Simulation summary

Within HSE06 hybrid DFT, rutile TiO2 is found to have a volume of 10.3 Å³/atom. Experimentally, it has a volume of 10.38 Å³/atom (diffraction).
Within r2SCAN meta-GGA, the (110) surface plane of orthorhombic ZnIn2GeN4 in Pmn2_1, No. 31 (remark: on (110), O next to In, H to N) is found to have an energy of H2O's fragments side by side in the try's functional of -1.88 eV.
Within r2SCAN meta-GGA, tetragonal Ti3Ga2N2 in I4/mmm, No. 139 is found to have a formation energy of -1.07 eV/atom.
tetragonal BaAl3Si in P4/nmm, No. 129 was studied in r2SCAN meta-GGA, where its surface energy of the lowest termination of the easiest face equals 0.52 J/m² and its work function of the lowest termination of the easiest face equals 1.80 eV.
Within RPA, on RPBE's structures, the (0001) surface plane of trigonal PdTe2 in P-3m1, No. 164 (sites: 1) is found to have an adsorption energy of O in the RPA of 1.90 eV, an adsorption energy of OH in the RPA of 0.97 eV and an adsorption energy of O less that of OH in the RPA of 0.93 eV.
The (111) surface plane of cubic Sc2OsGa in Fm-3m, No. 225 was studied in r2SCAN meta-GGA, where its surface energy equals 1.66 J/m2.
tetragonal MgBeF4 in I4_1/amd, No. 141 was studied in HSE06 hybrid DFT, where its net magnetic moment equals 0.00 μB/atom.
triclinic S6O17 in P1, No. 1 was studied in r2SCAN meta-GGA, where its density equals 2.32 g/cm³, its energy above competing phases equals 22 meV/atom and its cohesive energy equals 3.96 eV/atom.